Calculated properties

With G₀W₀@PBE, we obtain for BiCdO2Cl in P21/m (on the r2SCAN+rVV10 structure) a calculated min. direct gap of 4.44 eV.

Calculations on the strontium boride SrB6 in Pm-3m, #221 (r²SCAN-relaxed geometry) with TASK yield a calculated min. direct gap of 0.24 eV. As measured, it has a band gap of 1.0 eV (cubic hexaboride (CaB6 type), 20 K, ARPES).

Calculations on the rhenium silicide Re4Si7 in Cm, #8 with PBE0 yield a calculated min. direct gap of 1.15 eV. As measured, ReSi1.75 (alloy, triclinic, P1) has a smallest direct gap of 0.36 eV (298 K, optical measurements).

Calculations on lawrencite (FeCl2) in R-3m, #166 with HSE06+D3 (remark: D3 may have made this false) yield a calculated min. direct gap of 3.49 eV.

Calculations on AgPdI3O9 in P-1, #2 with HSE06, corrected for spin-orbit coupling (remark: it relaxed far from the starting structure) yield a calculated min. direct gap of 3.44 eV.

Calculations on chernovite-(Y) (YAsO4) (r²SCAN-relaxed geometry) with G₀W₀@r2SCAN yield a calculated min. direct gap of 7.19 eV.

With HISS, we obtain for CeWO4Cl in Pc (on the r2SCAN+U structure) a calculated min. direct gap of 4.07 eV.

With HSEsol, we obtain for magnetoplumbite (Fe12PbO19) a calculated min. direct gap of 2.97 eV.

With r2SCANh, we obtain for calcite-type GaBO3 a calculated min. direct gap of 6.14 eV.

With revTPSS, we obtain for CuCdSe2O6 in P21/c, #14 a calculated min. direct gap of 1.25 eV.

Calculations on tetragonal Pb2CsBr5 (lattice parameters and atomic positions from r2SCAN+rVV10) with G₀W₀@r2SCAN yield a calculated min. direct gap of 5.05 eV.

Calculations on marcasite-type RuSb2 in Pnnm, #58 (r²SCAN-relaxed geometry) with HSE06 hybrid DFT yield a calculated min. direct gap of 0.90 eV. In experiments on RuSb2 (Pnnm), the smallest direct gap is 0.79 eV (orthorhombic marcasite-type, single crystal, along c, infrared reflectivity).

With HSE06 with spin-orbit coupling, we obtain for defect chalcopyrite Ga2ZnSe4 (r²SCAN-relaxed geometry) a calculated min. direct gap of 2.37 eV. Experimentally, it has a band gap of 2.2 eV (defect chalcopyrite, 298 K, approximate).

With PBE0, we obtain for Ba3GeS5 in Pnma, #62 a calculated min. direct gap of 4.04 eV. In the lab, it shows a band gap of 3.0 eV (orthorhombic, single crystal).

With PBEsol-1/2, we obtain for tetragonal TlS in I4/mcm, #140 (lattice parameters and atomic positions from r2SCAN+rVV10) a calculated min. direct gap of 1.60 eV. Experimentally, TlS (TlS II, α-NaFeO2 type, R-3m) has an optical gap of 1.0 eV (298 K, high-pressure phase retained at ambient pressure, uncertainty 0.1 eV, optical absorption).

With HSE06+D3, we obtain for Rb2Zn3(SeO3)4 in P21/c a calculated min. direct gap of 5.72 eV.

With r2SCAN0, we obtain for wolframite-type MoMgO4 in P2/c, #13 a calculated min. direct gap of 5.16 eV. In experiments on MoMgO4 (C2/m), the optical gap is 4.97 eV (the energy at which the edge's Urbach tails converge, from 100 to 500 K, by optical absorption, on a single crystal).

Calculations on antifluorite K2Se in Fm-3m, #225 with B3LYP yield a calculated min. direct gap of 3.37 eV.

Calculations on MnNb2O6 in Pbcn with HSEsol yield a calculated min. direct gap of 3.63 eV.

With PBE0, we obtain for Ba2B10O17 in P-1, #2 (r²SCAN-relaxed geometry) (remark: it relaxed far from the starting structure) a calculated min. direct gap of 8.48 eV.

With QSGW with the vertex, we obtain for Bi3(TeO6)(BO3) in P63 (on the r2SCAN structure) a calculated min. direct gap of 5.24 eV.

With r2SCANh, we obtain for the thallium niobium sulfide Tl4Nb2S11 in P-1, #2 (lattice parameters and atomic positions from r2SCAN+rVV10) a calculated min. direct gap of 1.90 eV.

With B3LYP, we obtain for VNaSi2O6 in C2/c, #15 a calculated min. direct gap of 3.43 eV.

With vdW-DF3-opt2, we obtain for Ag7AsS6 in P213, #198 a calculated min. direct gap of 0.38 eV.

Calculations on pyrophanite (TiMnO3) in R-3, #148 (DFT+U geometry obtained with the r2SCAN functional) with HSE06 hybrid DFT yield a calculated min. direct gap of 3.64 eV.

With an optimally tuned hybrid with spin-orbit coupling, we obtain for In2Li2GeS6 in Cc, #9 (r²SCAN-relaxed geometry) a calculated min. direct gap of 3.82 eV. In the lab, it shows an optical gap of 3.45 eV (at an unstated temperature).

Calculations on tetragonal LaOCl in P4/nmm with DFT (PBE) yield a calculated min. direct gap of 4.08 eV.

Calculations on Cs2SnP2Se6 in P21/c (on the r2SCAN+rVV10 structure) with LC-ωPBE yield a calculated min. direct gap of 7.42 eV. As measured, it has a band gap of 2.06 eV (monoclinic).

Calculations on the barium mercury selenide BaHgSe2 in Pmc21, #26 with HSE06+D3 yield a calculated min. direct gap of 1.66 eV. When BaHgSe2 (Pmc21) is measured, the band gap is 1.56 eV (optical diffuse reflectance spectroscopy).

With B3LYP, we obtain for α-Cs3Sb2Cl9 in P321, #150 a calculated min. direct gap of 3.81 eV. In the lab, Cs3Sb2Cl9 (orthorhombic beta phase, Pnma) shows an optical gap of 2.98 eV (UV-vis diffuse reflectance).

With CAM-B3LYP, we obtain for olivine-type Mg2GeSe4 (r²SCAN-relaxed geometry) a calculated min. direct gap of 5.25 eV. Experimentally, it has a band gap of 2.02 eV (orthorhombic, single crystal).

With HSEsol, we obtain for BaN6 in P21/m, #11 a calculated min. direct gap of 5.09 eV.